Calculated properties

Crystal & Symmetry & System & Functional & Remark & Result & experiment \\
\hline
NbMo2 & P-3m1 & +3.6% biaxial strain in the (0001) plane & PBEsol & - & lowest q = 0 optical phonon frequency ν_opt (minus sign if imaginary) 177.3 cm^-1 & - \\
tetragonal Au₃Co₃Ru₂ & #99 & ε_[100] = +1%, uniaxial & PBEsol & - & D(E) averaged from about 0.2 eV below to about 0.2 eV above EF 1.181 states/eV per atom; spin polarisation near the Fermi level -30.52 %; largest single-site spin moment (m_max) 1.753 Bohr magnetons; energy difference ΔE with respect to the unstrained lattice 0.416 meV atom⁻¹; uniaxial stress (tension positive) 1.131 GPa & - \\
Ga2NP & R3m & - & r²SCAN & - & D(E) averaged from about 0.2 eV below to about 0.2 eV above EF 0.058 states/eV per atom & - \\
tetragonal CGe₂Mn₂Y & #123 & shear strain of +2.25% between the [100] and [001] directions & PBE & - & magnetic moment 0.23 μB/atom & - \\
cubic Al₄NP₃ & #215 & - & PET-MAD-S 1.6 (machine-learned potential) & - & HV (empirical estimate) 9.403 GPa; longitudinal wave velocity of the polycrystalline aggregate 8.548 km s⁻¹; transverse wave speed cT in a polycrystalline solid 4.936 km s⁻¹; Debye temperature (elastic) 629.0 K & - \\
cubic InPd & #221 & - & PBE & - & D(E) averaged from about 0.2 eV below to about 0.2 eV above EF 0.392 states/eV per atom & - \\
monoclinic Al₂CoNi & #8 & - & SevenNet-l3i5 (machine-learned potential) & - & volume per atom 12.2 Å3/atom & - \\
ZrTe & P-6m2 & +1.5% biaxial strain in the (0001) plane, other dimensions held & PBE & without LO-TO splitting & highest optical phonon frequency at Γ 193 cm^-1 & - \\
orthorhombic Mg₅S₆Zn & #65 & - & PBEsol & without LO-TO splitting & highest optical phonon frequency at Γ 311 cm^-1 & - \\
hexagonal ordered Mo₀.₅W₀.₅Te₂ & #187 & - & HSE06@PBE & - & calculated energy gap 1.12 eV & - \\
monoclinic MgPb & #12 & - & PBEsol & - & volume per atom 25.4 Å3/atom & - \\
Mn3GaN & Pm-3m & spins ferromagnetic & PBEsol & - & volume per atom 10.3 Å3/atom & Mn3GaN (Pm-3m): volume = 11.85 Å³/atom (diffraction) \\